Calculated properties

We ran PBEsol on zinc metasilicate ilmenite and found that its calculated energy band gap is 3.90 eV. We ran BEEF-vdW on Ge5 Se5 Sn1 Te1 (#156) and found that its calculated energy band gap is 0.50 eV. When Bi1 Cd1 Cl6 Cs1 (#149) (cell parameters taken from TlCdBiCl6) is calculated with DD-r²SCANH, the calculated energy band gap is 6.32 eV. We ran rev-vdW-DF2 on Hg2 Mn2 Se1 Te3 (#156) (remark: not the ground state) and found that its calculated energy band gap is 0.00 eV. When Ir1 P1 Ti1 (#216) is calculated with HSE06, the calculated energy band gap is 1.88 eV. We ran r²SCAN+SOC on Si1 Ti1 Zr1 (#69) and found that its calculated energy band gap is 0.00 eV. We ran DD-PBE0 on Mg1 S4 Sc2 (#160) and found that its calculated energy band gap is 1.99 eV. In experiments on Mg1 S4 Sc2 (Fd-3m), the band gap is 3.0 eV (powder, 300 K, optical). When Ti3C2N (I4/mmm) is calculated with HSE06, the calculated energy band gap is 0.00 eV. We ran HSE06 on cubic double perovskite barium zinc tungstate (ε_biax = +3.6% in the (110) plane) and found that its calculated energy band gap is 4.40 eV. When As1 O1 Y1 Zn1 (#166) is calculated with r²SCAN0, the calculated energy band gap is 2.34 eV. In the lab, As1 O1 Y1 Zn1 (P4/nmm) shows a band gap of 1.9 eV (optical). When Hf2 N1 Sn1 (#194) (cell parameters taken from Hf2GeN) is calculated with HSE12s, the calculated energy band gap is 0.00 eV. When Ba1 F1 Sb1 Sr1 (#129) is calculated with r²SCANh, the calculated energy band gap is 1.68 eV.